Formula; Symmetry; System; Theory; Remark; Result; observed
monoclinic W4MoS5Se5; Cm, monoclinic; -; SCAN; -; "calculated widest DOS gap near the Fermi level E_F 0.992 eV; calculated E_gap (HOMO-LUMO) 0.992 eV"; -
orthorhombic lead bromide (PbBr2); Cmce, orthorhombic; -; HSE06@PBE; -; calculated electronic band gap 3.27 eV; PbBr2 (Pnma): band gap = 4.1 eV (8 K, two-photon excitation spectroscopy)
hexagonal ordered Sn0.5Ge0.5; P63mc, hexagonal; -; DFT (LDA); -; calculated E_gap (HOMO-LUMO) 0.000 eV; -
Zr4CAs4; I4/mmm; (100) surface, 9.3 Å film; DFT-PBEsol; -; ionisation energy 4.49 eV; -
tetragonal tungsten trioxide (WO3); P-421m, tetragonal; N at the O position (N_O) (next to 1 W), dopant: N, 8.33%; DFT-r2SCAN; doubtful; "lattice parameter a 7.652 Å; cell length c 3.868 Å"; -
MgZnO2; I41/amd; (101) surface, 7.7 Å film; PBE0@PBE; -; calculated minimum direct band gap 4.288 eV; MgZnO2 (alloy, P63mc): band gap = 4.5 eV (film)
Ge5STe4; Cm; (010) surface, 8.2 Å film; DFT (LDA); doubtful: it includes the strain energy of another functional's geometry; γ_surf 0.40 J m-2; -
hexagonal MoPb2(0001); P6222, hexagonal; 15.1 Å thin film; DFT-PBE; doubtful: it includes the strain energy of another functional's geometry; γ_surf 0.50 J m-2; -
Mn2ZrSnO6; R3; -; DFT-PBE; "not the ground state; doubtful"; hole effective mass (harmonic mean over directions) 5.573 m₀; -
tetragonal ordered Hf0.75Zr0.25O2; I-42m, tetragonal; -; optB88-vdW; -; electron effective mass m* 0.87 m₀; -
CuPt-ordered InAs0.5Sb0.5(11-20); R3m, rhombohedral; 6.8 Å thin film; DFT-HSE06; -; calculated electronic band gap 0.90 eV; InAs0.5Sb0.5 (alloy, zinc blende, F-43m): band gap = 0.11 eV (film, 5 K, magneto-infrared transmission)
tetragonal platinum dialuminide (PtAl2); I4/mcm, tetragonal; (100) surface plane, 9.1 Å thin film; DFT-PBEsol; -; calculated electronic band gap 0.00 eV; bulk PtAl2 (Fm-3m): band gap = 0 eV (a metal, no gap)